RuPdSrGe2 (I-4m2) was studied in DFT-PBEsol, where its elastic constant C33 equals 119.8 GPa, its elastic constant C44 equals 62.75 GPa, its Poisson's ratio (Hill average) equals 0.242, its longitudinal speed of sound in a polycrystal equals 4.741 km/s, its transverse speed of sound in a polycrystal equals 2.767 km/s and its elastic Debye temperature equals 343.4 K.

Within DFT-PBEsol, the (101) surface of MoTa6 (I4/mmm) (9.6 Å slab) is found to have a work function of 3.82 eV.

A neutral Mg monovacancy (V_Mg) in YMg6Ca2 (P6/mmm) (cell size N_atoms = 27) was studied in OFR2, where its density of states within about 0.4 eV of the Fermi level equals 0.847 states/eV per atom.

Within r2SCAN+SOC, Al8CuMoTa (Cm) is found to have a density of states within about 0.4 eV of the Fermi level of 0.225 states/eV per atom.

Ge substituting for Al in NiAl2O4 (Fd-3m) (1 in 16) was studied in DFT-r2SCAN (remark: doubtful: the cells may be in different spin or electronic states, so their differences needn't come from the stated change), where its change in volume per atom equals 1.239 %.

ZnCd3MgTe5 (R3m) was studied in PET-OMat-S+D3(BJ) (machine-learned potential), where its shear modulus (Hill average) equals 12.31 GPa, its Young's modulus (Hill average) equals 33.51 GPa, its elastic constant C11 equals 59.84 GPa, its elastic constant C12 equals 31.55 GPa, its elastic constant C13 equals 27.82 GPa and its elastic constant C33 equals 67.50 GPa.

An atomically thin sheet of InSbS3 (C2/m) (2L) was studied in HSE06+D3, where its ionization potential equals 6.20 eV.

Within DFT-r2SCAN, Pd9Te16N2 (C2/m) (two solute atoms near each other) is found to have a shortest distance between the two N atoms of 2.676 Å.

The (001) surface of AlGa2InS6 (C2/c) (12.4 Å slab) was studied in DFT (LDA), where its ionization potential equals 6.33 eV.

Within DFT-r2SCAN, CoGdC2 (Cc) is found to have a formation energy of -0.41 eV/atom.

Pd6IrCo5 (Cm) (large pair separation) was studied in DFT-r2SCAN, where its shortest distance between the two Ir atoms equals 6.412 Å.

Within mBEEF, Y4TeSSe4 (Cm) is found to have a formation energy of -2.08 eV/atom.

The (110) surface of BaSr (I41/amd) (10.1 Å film) was studied in N12-SX, where its work function equals 2.28 eV.

ReSeTe (P-1) was studied in rVV10, where its formation energy equals -0.16 eV/atom.

BiScSe3 (P2_1/m) was studied in WC (remark: doubtful: it includes the strain energy of another functional's geometry), where its formation energy equals -1.01 eV/atom.

Neutral antisite Sc on the Al sublattice (Sc_Al) (8-fold site) in Al3MoSc4 (I4/mmm) (32-site supercell, all Δμ = 0 relative to the elemental phases) was studied in SevenNet-l3i5 (machine-learned potential), where its formation energy equals 1.35 eV.

Within DFT-PBEsol, a substitutional Ge impurity at the Al site (Ge_Al) (site 2 of 3) in Al3GaInN5 (Cm) (sublattice concentration 1/9) is found to have a substitution energy of 3.60 eV.

Within DFT-PBEsol, the (100) surface of alpha-YSF (P4/nmm) (3.7 Å film) is found to have an electron affinity of 3.33 eV.

Within HSE03, the (100) surface of Al4Nb2La (I4/mmm) (10.5 Å slab) (remark: doubtful: it includes the strain energy of another functional's geometry) is found to have a surface energy of 1.64 J/m2.

Within DFT-HSE06, a substitutional Ru impurity at the Fe site (Ru_Fe) in Co2Fe (P-3m1) (sublattice concentration 1/12) (remark: doubtful: the run may have ended in a false, metastable or unconverged electronic or spin state) is found to have a substitution energy of 0.17 eV.

The (100) surface of TiMo2Al2 (P4/mbm) (6.7 Å film) was studied in DFT-r2SCAN, where its mean distance to the nearest neighbour equals 2.553 Å, its distance between the film's outermost nuclei equals 5.487 Å and its shortest distance between two atoms equals 2.509 Å.

Within DFT-PBEsol, neutral antisite Al on the Ag sublattice (Al_Ag) in Al4Cu2AgIr (P3m1) (32-site supercell, all Δμ = 0 relative to the elemental phases) is found to have a formation energy of 0.02 eV.

Within DFT-PBEsol, FeCrSr4O6 (C2/m) (remark: not the ground state; doubtful: it includes the strain energy of another functional's geometry) is found to have a formation energy of -2.55 eV/atom.

Within MACE-MPA-0 (machine-learned potential), the (100) surface of AlMnCr (I4mm) (5.7 Å slab) is found to have a surface energy of 2.52 J/m2.

Within MACE-MPA-0 (machine-learned potential), a neutral Pu vacancy in PuSi2 (P6/mmm) (36-atom cell, Pu-rich) (remark: not the ground state) is found to have a formation energy of 3.30 eV.

A neutral C monovacancy (V_C) (3-fold site) in Hf6C5 (R-3m) (cell size N_atoms = 33) was studied in DFT-PBEsol, where its density of states within about 0.4 eV of the Fermi level equals 0.460 states/eV per atom.

Within DFT-HSE06, MgY3Pd2CuAl2 (Amm2) is found to have a computed band gap of 0.00 eV.

The (11-20) surface of Y2PTe (P6_3/mmc) (4.1 Å slab) was studied in DFT (LDA), where its computed band gap equals 0.00 eV.

Within rVV10, a substitutional In impurity at the Mg site (In_Mg) (12-fold site) in RhMg2 (P-62m) (sublattice concentration 1/18) (remark: doubtful: it includes the strain energy of another functional's geometry) is found to have a substitution energy of 0.14 eV.

Within PET-OMat-S (machine-learned potential), wulfenite (PbMoO4) (I41/a) is found to have a volume of 15.5 Å³/atom. In the lab, PbMoO4 (I41/a) shows a volume of 14.88 Å³/atom (diffraction).

Within rev-vdW-DF2, the (11-20) surface of CuBa (R-3m) (4.4 Å slab) is found to have a work function of 2.63 eV. When CuBa (P63/mmc) is measured, the work function is 2.5 eV.

A substitutional Zn impurity at the Al site (Zn_Al) (11-fold site) in Al5PdZr (P4/mmm) (sublattice concentration 1/20) was studied in vdW-DF-cx (remark: doubtful: it includes the strain energy of another functional's geometry), where its substitution energy equals -0.03 eV.